Q: What does PET-OMAD-S (machine-learned potential) give for SrBr2 in Fm-3m (on the lattice of BaBr2) (remark: without LO-TO splitting)?
A: The ω_max(Γ) is 89 cm^-1.

Task: estimate the r2SCAN meta-GGA result for orthorhombic tridymite (silica) in No. 20 (remark: without LO-TO splitting).
Answer: ω_max(Γ) 1259 cm^-1
In experiments on SiO2 (rutile (stishovite), P42/mnm), the highest zone-centre phonon is 967 cm⁻¹ (Raman scattering).

Task: estimate the GGA-PBEsol result for ordered SnS1.75Se0.25 in No. 160 (pressure: 3 GPa) (remark: without LO-TO splitting).
Answer: ω_max(Γ) 324 cm^-1

Q: What does GGA-PBEsol give for barium zirconate in No. 140 (+3% [110]/[001] shear strain) (remark: without LO-TO splitting)?
A: The ω_max(Γ) is 786 cm^-1.
When unstrained BaZrO3 (cubic perovskite, Pm-3m) is measured, the highest zone-centre phonon is 516 cm⁻¹ (single crystal, infrared reflectivity with Kramers-Kronig analysis).

Q: What does GGA-PBEsol give for Cu3 Pt2 in No. 166 (biaxial ε∥ = +1.2%, (0001) plane) (remark: without LO-TO splitting)?
A: The ω_max(Γ) is 256 cm^-1.

Task: estimate the r2SCAN meta-GGA result for ordered In0.25Al0.75P0.5Sb0.5 in No. 115 (remark: without LO-TO splitting).
Answer: ω_max(Γ) 390 cm^-1

Task: estimate the GGA-PBEsol result for half-Heusler TiPdSn (remark: without LO-TO splitting).
Answer: ω_max(Γ) 222 cm^-1

Q: What does PET-OMat-S (machine-learned potential) give for ordered CdSnP1.5Sb0.5 in No. 5 (remark: without LO-TO splitting)?
A: The ω_max(Γ) is 309 cm^-1.

Q: What does vdW-DF3-opt2 give for KHTe in P21/m (remark: without LO-TO splitting)?
A: The ω_max(Γ) is 1954 cm^-1.

Q: What does HSE06 hybrid DFT give for YPd2Ga in Fm-3m (remark: without LO-TO splitting)?
A: The ω_max(Γ) is 182 cm^-1.

Q: What does r2SCAN meta-GGA give for FeSi-type chromium monosilicide (remark: without LO-TO splitting)?
A: The ω_max(Γ) is 488 cm^-1.

Task: estimate the MACE-MPA-0 (machine-learned potential) result for W2RhCo in I4/mmm (remark: without LO-TO splitting).
Answer: ω_max(Γ) 209 cm^-1

Q: What does GGA-PBEsol give for Ir1 Pt4 in No. 87 (remark: without LO-TO splitting)?
A: The ω_max(Γ) is 180 cm^-1.

Task: estimate the MACE-MPA-0+D3(BJ) (machine-learned potential) result for w-BN in P63mc (+2.25% shear strain between [1-100] and [11-20]) (remark: without LO-TO splitting).
Answer: ω_max(Γ) 1097 cm^-1
Experiment gives unstrained BN (hexagonal, AA' stacking, P63/mmc) a highest zone-centre phonon of 1366 cm⁻¹ (Raman spectroscopy).

Q: What does r2SCAN meta-GGA give for Cu1 S3 Sc1 Sn1 in No. 11 (cell parameters taken from YCuSnS3) (remark: without LO-TO splitting)?
A: The ω_max(Γ) is 288 cm^-1.

Q: What does PET-MAD-S 1.6 (machine-learned potential) give for C4 Mo1 V4 in No. 87 (remark: without LO-TO splitting)?
A: The ω_max(Γ) is 694 cm^-1.